Calculated properties

According to diffusion Monte Carlo on cohesion (with LDA's fixed nodes, against r²SCAN), MgCa2O3 in P-3m1, no. 164 has a correction by diffusion Monte Carlo to the cohesive energy of -0.18 eV per atom.

According to r2SCAN, Mn3Mo2Si in P63/mmc, no. 194 has a shear modulus of 123 GPa and a Young's modulus of 304 GPa.

According to r2SCAN, TbZrVO6 in P-1 (no spin) has a density of 6.22 g/cm³.

At the r2SCAN level, Al6O10 in C2/m, no. 12 shows a density of 3.59 g/cm³, an energy above competing phases of 69 meV/atom and a cohesive energy of 6.16 eV/atom.

According to r²SCAN+rVV10, TaNF2 in P-421m, no. 113 has a formation energy of -2.5 eV/atom.

At the r²SCAN+rVV10 level, Ag2TaSbO6 in C2/m shows a volume of 12 Å³/atom.

According to r2SCAN, Ba2MoO4 in I4/mmm has a calculated band gap of 0.0 eV.

At the HSE06 level, MnCrBO4 in Pnma shows a formation energy of -2.3 eV/atom.

At the HSE06 fit to orders, Monte Carlo level, NaFe5O8 in P4332 (transition: Curie) shows a Curie temperature by the fit to orders in HSE06 of 731 K.

At the r2SCAN level, orthorhombic SnCa2 shows a shear modulus of 19 GPa and a Young's modulus of 49 GPa.

According to r2SCAN, BP in P63mc, no. 186 has a volume of 12 Å³/atom. When BP (F-43m) is measured, the volume is 11.68 Å³/atom (diffraction).

At the r²SCAN+rVV10 level, PtSr2H2I2 in P-3m1, no. 164 shows a volume of 28 Å³/atom.

According to r2SCAN, the (001) face of Mo2Ta2C3 in P4/nmm, no. 129 has a surface energy of 1.6 J/m2.

According to PBEsol+DMFT at 600 K with a fixed double counting, paramagnetic, Fe3Co2Al8 in I-43m (double counting: fixed, bands: pbesol, kelvin: 600) has a paramagnet's gap by DMFT of 0.0 eV, a mass enhancement by DMFT of 2.39, an electronic heat capacity coefficient γ by DMFT, per formula unit of 106.6 mJ/(mol K²), a paramagnet's largest lasting local moment along one axis by DMFT of 1.19 μB and a largest instantaneous local moment along one axis by DMFT of 2.00 μB.

According to r²SCAN+U+rVV10, MoTiF8 in Cmmm, no. 65 has a net magnetic moment of 0.0 μB/atom.

At the r2SCAN level, CrGe4 in Im-3m shows a largest atomic moment of 2.39 μB, a magnetisation of 0.00 T, a size of the spin polarisation at Fermi level of 0.00 % and a lead of parallel spins over the best other order of -21 meV per magnetic atom.

According to r2SCAN, Pt4Ge in I41/amd, no. 141 has a volume of 16 Å³/atom.

According to r2SCAN, ZnCu2Ge2 in P3m1, no. 156 has a formation energy of 0.0 eV/atom.

According to r2SCAN, CuSrLiO2 in C2/c, no. 15 has a formation energy of -1.9 eV/atom.

At the r²SCAN+rVV10 level, the (210) face of PbCdNi2 in Fm-3m, no. 225 (no spin) shows a surface energy of 0.9 J/m2.

According to DD-r²SCANH with spin-orbit coupling, G-type La2Si2O7 has an excess of the least direct gap over the band gap by DD-r2SCANH of 0.07 eV.

At the r2SCAN level, anatase-type SnO2 in I41/amd, no. 141 shows a density of 6.13 g/cm³ and a cohesive energy of 4.76 eV/atom. Experiment gives SnO2 (P42/mnm) a cohesive energy of 1381.1 kJ/mol (enthalpy of atomisation at 298.15 K). Experiment gives SnO2 (tetragonal, P42/mnm) a density of 7 g/cm³.

According to r²SCAN+rVV10, HfLi2TeO6 in R3, no. 146 has a shear modulus of 34 GPa and a Young's modulus of 90 GPa.

According to r2SCAN, Ni5La12Ca3N15 in P2, no. 3 has a bulk modulus of 117 GPa.